Simulation summary

InRhF6 in C2/m, sheet, 3 layers | rVV10 | calculated smallest valence-to-conduction band gap at the same k-point: 1.408 eV
CdGaSbSe in R3m | HISS+SOC | calculated smallest valence-to-conduction band gap at the same k-point: 0.977 eV | hole effective mass m_h* harmonically averaged over directions: 0.120 mₑ
CaMgP2Se6 in R3, two-dimensional structure, 3 layers | vdW-DF-cx | calculated smallest valence-to-conduction band gap at the same k-point: 2.383 eV
CdGeO3 in C2/c, (001) surface, 10.5 Å film | N12-SX | calculated smallest valence-to-conduction band gap at the same k-point: 3.153 eV
InAl4P5 in I-4, (100) surface, 17.5 Å film | hybrid DFT (HSE06) | calculated smallest valence-to-conduction band gap at the same k-point: 1.436 eV
RaF2 (110) surface in Fm-3m, 6.7 Å film | r2SCAN+D4+SOC | calculated smallest valence-to-conduction band gap at the same k-point: 5.743 eV
HgZn3S3Te in P3m1 | hybrid DFT (HSE06) | calculated smallest valence-to-conduction band gap at the same k-point: 0.721 eV
Y2VAsO8 in I-4m2 | hybrid DFT (HSE06) | calculated smallest valence-to-conduction band gap at the same k-point: 5.154 eV
Fr2Zn2Te3 (010) surface in C2/m, 8.9 Å film | HSE12s (remark: doubtful: the cells may differ in a second way, such as a distortion that only some of them made, so their differences needn't come from the stated change) | calculated smallest valence-to-conduction band gap at the same k-point: 2.449 eV
LaBrI2 in P2_1/m | SOGGA | calculated smallest valence-to-conduction band gap at the same k-point: 2.341 eV
SnSi2Ge3 in C2/m | HSEsol | calculated smallest valence-to-conduction band gap at the same k-point: 0.428 eV
CaInBr3 in Cmcm, (010) surface, 13.8 Å film | hybrid DFT (HSE06) | calculated smallest valence-to-conduction band gap at the same k-point: 3.949 eV
GaAl4As5 (100) surface in I-4m2, 6.0 Å film | DFT (LDA) | calculated smallest valence-to-conduction band gap at the same k-point: 0.562 eV
As2Se3 in C2/m | r2SCAN+rVV10 | calculated smallest valence-to-conduction band gap at the same k-point: 0.800 eV [measured: As2Se3 (phase not stated): smallest direct gap = 2.0 eV (single crystal, 300 K, optical absorption)]
CdHg4Te5 (100) surface in Imm2, 4.6 Å film | hybrid DFT (HSE06) | calculated smallest valence-to-conduction band gap at the same k-point: 2.074 eV [measured: bulk Hg0.8Cd0.2Te (alloy, F-43m): band gap = 0.16 eV (298 K, optical absorption)]
NaLiZnO2 (100) surface in C2/m, 21.1 Å film | hybrid DFT (HSE06) | calculated smallest valence-to-conduction band gap at the same k-point: 3.385 eV
Pb6S2SeTe3 in C2/m | hybrid DFT (HSE06) | calculated smallest valence-to-conduction band gap at the same k-point: 1.044 eV
CdZnS2, (110)-oriented film, about 10 Å thick ({21-30} on the underlying hexagonal axes), with O for the outermost S | HISS | calculated smallest valence-to-conduction band gap at the same k-point: 3.533 eV
Sn5S8Se2 in C2/m | DFT (LDA) | calculated smallest valence-to-conduction band gap at the same k-point: 0.877 eV
Rb2NiSb2, (100)-oriented film, about 7 Å thick (on the ordered crystal's own axes), with P for the outermost Sb | HSE12 | calculated smallest valence-to-conduction band gap at the same k-point: 1.885 eV
rock salt RaO (110) surface, 4.0 Å film | hybrid DFT (HSE06) | calculated smallest valence-to-conduction band gap at the same k-point: 2.687 eV
Zn3SSe2 (010) surface in Cc, 11.8 Å film | hybrid DFT (HSE06) | calculated smallest valence-to-conduction band gap at the same k-point: 2.903 eV
AgAuAl2O4 (11-20) surface in P-6m2, 4.3 Å film | vdW-DF-C09 | calculated smallest valence-to-conduction band gap at the same k-point: 0.754 eV
UBi2O6 (11-20) surface in P-3m1, 7.7 Å film | HISS | calculated smallest valence-to-conduction band gap at the same k-point: 3.736 eV
IrInO4 (001) surface in P2/c, 7.9 Å film | HISS+SOC (remark: doubtful) | calculated smallest valence-to-conduction band gap at the same k-point: 1.649 eV
BiSbSeTe2 in Cm, sheet, 2 layers | r2SCAN+D3(BJ) | calculated smallest valence-to-conduction band gap at the same k-point: 0.658 eV
BiSF in Pnma, sheet, 1 layer | r2SCAN+D3(BJ) | calculated smallest valence-to-conduction band gap at the same k-point: 2.422 eV
Cs2BeO2 (010) surface in C2/m, 8.8 Å film | hybrid DFT (HSE06) | calculated smallest valence-to-conduction band gap at the same k-point: 2.895 eV
CaAlAsO in P63mc, (11-20) surface, 3.9 Å film | hybrid DFT (HSE06) | calculated smallest valence-to-conduction band gap at the same k-point: 3.129 eV
K2HSBr (010) surface in P2_1/m, 14.4 Å film | HSE12s | calculated smallest valence-to-conduction band gap at the same k-point: 4.108 eV
fluorite-type BaF2 (110) surface, 6.5 Å film | HISS+SOC | calculated smallest valence-to-conduction band gap at the same k-point: 7.901 eV [measured: bulk BaF2 (Fm-3m): smallest direct gap = 11.0 eV (far-UV reflectance)]
Ba2HfSe4 (100) surface in I4/mmm, 12.8 Å film | DFT (LDA) | calculated smallest valence-to-conduction band gap at the same k-point: 0.891 eV